{"compound": "In3Zr6C4", "space_group": "P63/mmc", "method": "DFT (r2SCAN)", "volume [A^3/atom]": 17.3}
{"compound": "CdMg6O7", "space_group": "R-3m", "method": "DFT (r2SCAN)", "volume [A^3/atom]": 9.8}
{"compound": "YbSiAs2", "space_group": "I-42d", "method": "DFT (r2SCAN)", "volume [A^3/atom]": 23.4}
{"compound": "Cu15O16", "space_group": "C2/m", "method": "DFT (r2SCAN)", "volume [A^3/atom]": 10.6}
{"compound": "La2GeS", "space_group": "R-3m", "method": "DFT (r2SCAN)", "volume [A^3/atom]": 28.6}
{"compound": "Mo4PdAuN2", "space_group": "P2/m", "method": "DFT (r2SCAN)", "volume [A^3/atom]": 13.0}
{"compound": "NdWN3", "space_group": "Pca21", "method": "DFT (r2SCAN)", "volume [A^3/atom]": 12.7}
{"compound": "ordered Hg0.5Cd0.5Se0.4S0.6", "space_group": "P2", "method": "r²SCAN+rVV10", "volume [A^3/atom]": 26.6}
{"compound": "HfThN2Te", "space_group": "I-4m2", "method": "DFT (r2SCAN)", "volume [A^3/atom]": 20.6}
{"compound": "Zn12As7Te2", "space_group": "C2/m", "method": "DFT (r2SCAN)", "volume [A^3/atom]": 21.9}
{"compound": "Ca9Sb2B3O9As", "space_group": "P63/mcm", "method": "DFT (r2SCAN)", "volume [A^3/atom]": 17.8}
{"compound": "TlZn16Ge8Si8As31", "space_group": "P1", "method": "r²SCANh", "volume [A^3/atom]": 22.1}
{"compound": "Ac2O3", "space_group": "Ia-3", "method": "r²SCAN+rVV10", "volume [A^3/atom]": 20.4, "experiment": "Ac2O3 (P-3m1): volume 18.16 Å³/atom (diffraction)"}
{"compound": "1T-TiTe2", "method": "rev-vdW-DF2", "volume [A^3/atom]": 26.5, "experiment": "volume 26.76 Å³/atom (diffraction)"}
{"compound": "W2NbSe2S3Cl", "space_group": "Pm", "method": "HSE06+D3", "volume [A^3/atom]": 18.0}
{"compound": "ordered Sn0.5Ge0.5O2", "space_group": "P21/c", "method": "DFT (r2SCAN)", "volume [A^3/atom]": 10.7}
{"compound": "NaAc3CdO6", "space_group": "R-3c", "method": "DFT (r2SCAN)", "volume [A^3/atom]": 16.1}
{"compound": "Pt2Re", "space_group": "P-3m1", "method": "r²SCAN+rVV10", "volume [A^3/atom]": 14.8}
{"compound": "Mo7Mg3O24", "space_group": "P-1", "method": "r²SCAN+U", "volume [A^3/atom]": 16.8}
{"compound": "Ba6SbB3O9", "space_group": "I4/mcm", "method": "hybrid DFT (HSE06)", "volume [A^3/atom]": 18.5}
{"compound": "Bi8Rh5", "space_group": "C2/m", "method": "r²SCAN+rVV10", "volume [A^3/atom]": 23.9}
{"compound": "Mn2Co2NiGeSb", "space_group": "Pmn21", "method": "DFT (r2SCAN)", "volume [A^3/atom]": 13.8}
{"compound": "AlMo2Ge2", "space_group": "P4/mbm", "method": "DFT (r2SCAN)", "volume [A^3/atom]": 15.2}
{"compound": "Zn8Au24La4Ba11Cs", "space_group": "P6/mmm", "method": "DFT (r2SCAN)", "volume [A^3/atom]": 27.3}
{"compound": "WCrFeO6", "space_group": "P42nm", "method": "r²SCAN+U", "volume [A^3/atom]": 10.6}
{"compound": "Cd2Pb3Bi", "space_group": "I41/amd", "method": "DFT (r2SCAN)", "volume [A^3/atom]": 28.8}
{"compound": "CaPbS2", "space_group": "Fd-3m", "method": "r²SCAN+rVV10", "volume [A^3/atom]": 24.7}
{"compound": "Tc7Pa4Ge6", "space_group": "Im-3m", "method": "DFT-PBEsol", "volume [A^3/atom]": 16.9}
{"compound": "cubic perovskite RuBaO3", "method": "DFT (r2SCAN)", "volume [A^3/atom]": 12.9, "experiment": "RuBaO3 (R-3m): volume 13.78 Å³/atom (diffraction)"}
{"compound": "TaAlPbBaO6", "space_group": "F-43m", "method": "DFT (r2SCAN)", "volume [A^3/atom]": 12.4}
{"compound": "In2Ba2Se5", "space_group": "Pna21", "method": "r²SCAN+rVV10", "volume [A^3/atom]": 31.9, "experiment": "In2Ba2Se5 (Pbca): volume 30.57 Å³/atom (diffraction)"}
{"compound": "Zn2BiLi3O6", "space_group": "P3112", "method": "r²SCAN+rVV10", "volume [A^3/atom]": 9.9}